NbW4 [I4/mmm] was studied in PET-OMAD-S (machine-learned potential), where its energy of formation equals -0.03 eV/atom. HfTiS4 [Pc] was studied in DFT (PBE), where its energy of formation equals -1.27 eV/atom. Within DFT (PBE), Sn2Si9Ge [Fmm2] is found to have an energy of formation of 0.17 eV/atom. InB2N3 [Cm] was studied in PET-MAD-S 1.6 (machine-learned potential), where its energy of formation equals -0.50 eV/atom. Within DFT-LDA, OsNi3B4 [Pm] (remark: doubtful: it includes the strain energy of another functional's geometry) is found to have an energy of formation of -0.23 eV/atom. Within PET-OMat-S (machine-learned potential), Sc3In2N5 [Immm] is found to have an energy of formation of -1.05 eV/atom. Within r2SCAN meta-GGA, Sr3CrN3 [P63/m] is found to have an energy of formation of -0.98 eV/atom. Li2CO3 [P21/m] was studied in PBE+D3 (remark: doubtful: it includes the strain energy of another functional's geometry), where its energy of formation equals -1.93 eV/atom. When Li2CO3 (C2/c) is measured, the formation enthalpy is -1215.9 kJ/mol, or -2.1003 eV/atom (298 K). Within DFT (PBEsol), Ga2NAs [P3m1] is found to have an energy of formation of -0.11 eV/atom. Within DFT (PBE), α-Ga2O3 is found to have an energy of formation of -1.79 eV/atom. Measurements on Ga2O3 (C2/m) find a formation enthalpy of -1090 kJ/mol. TiCuSb [P63/mmc] was studied in DFT (PBE), where its energy of formation equals -0.17 eV/atom. Within DFT (PBEsol), VNiP [F-43m] is found to have an energy of formation of -0.36 eV/atom. β-Si3N4 [P63/m] was studied in LAK (remark: doubtful: it includes the strain energy of another functional's geometry), where its energy of formation equals -1.28 eV/atom. Measurements on Si3N4 (P63/m) find a formation enthalpy of -828 kJ/mol (powder, 298.15 K, fluorine combustion calorimetry). BiTeCl [P63mc] was studied in PW91 (remark: doubtful: it includes the strain energy of another functional's geometry), where its energy of formation equals -0.61 eV/atom. In experiments on it, the formation enthalpy is -165 kJ/mol, or -0.571 eV per atom (give or take 0.023, at 298 K, from vapour pressures). Within r2SCAN meta-GGA, a sheet of SnGeS2TeSe (remark: doubtful: it includes the strain energy of another functional's geometry) is found to have an energy of formation of -0.21 eV/atom. SnGeSi8C10 [Pm] was studied in PET-MAD-S 1.6+D3(BJ) (machine-learned potential), where its energy of formation equals -0.12 eV/atom. Within r2SCAN+D3(BJ), InAlGaN3 [Cc] is found to have an energy of formation of -0.83 eV/atom. Within PBE+D3(BJ), InCu3O2 [R-3m] (remark: doubtful: it includes the strain energy of another functional's geometry) is found to have an energy of formation of -0.37 eV/atom. Within MS2, RbAgC2N2 [R-3] (remark: doubtful: it includes the strain energy of another functional's geometry) is found to have an energy of formation of 0.03 eV/atom. HfTiO4 [C2] was studied in DFT (PBEsol), where its energy of formation equals -3.38 eV/atom. As measured, HfTiO4 (orthorhombic alpha-PbO2 type, disordered, Pbcn) has a formation enthalpy of -2034 kJ/mol, or -3.513 eV/atom (powder, 298 K, oxide-melt solution calorimetry with tabulated oxide enthalpies). W4S5SeTe2 [Cm] was studied in r2SCAN+D3(BJ), where its energy of formation equals -0.66 eV/atom. Ge3SiO8 [C2] was studied in DFT (PBEsol), where its energy of formation equals -1.99 eV/atom. A sheet of MoSeTe [Pm] (1-layer) was studied in optB88-vdW (remark: doubtful: it includes the strain energy of another functional's geometry), where its energy of formation equals -0.32 eV/atom. β-TeO3 was studied in PBE+D4 (remark: doubtful: it includes the strain energy of another functional's geometry), where its energy of formation equals -0.46 eV/atom. As measured, TeO3 (R-3c) has a formation enthalpy of -348 kJ/mol (298 K). Within PET-OMat-S (machine-learned potential), MAX-phase Ta2GaC is found to have an energy of formation of -0.55 eV/atom. Al3GaPAs3 [Pm] was studied in RPBE+D3 (remark: doubtful: it includes the strain energy of another functional's geometry), where its energy of formation equals -0.49 eV/atom. YSc2In3N6 [C2/m] was studied in DFT (PBEsol), where its energy of formation equals -0.88 eV/atom. Au3CuSn4 [C2/m] was studied in DFT-LDA (remark: doubtful: it includes the strain energy of another functional's geometry), where its energy of formation equals -0.09 eV/atom. SnGe3O8 [P2] was studied in DFT (PBEsol), where its energy of formation equals -1.73 eV/atom. Within PET-OMAD-S (machine-learned potential), Cs2GeCS [P-6m2] is found to have an energy of formation of 0.27 eV/atom. HfZrCl8 [P2] was studied in PBE+D3(BJ), where its energy of formation equals -1.93 eV/atom. Cd2V2O7 [C2/m] was studied in DFT-LDA, where its energy of formation equals -2.19 eV/atom.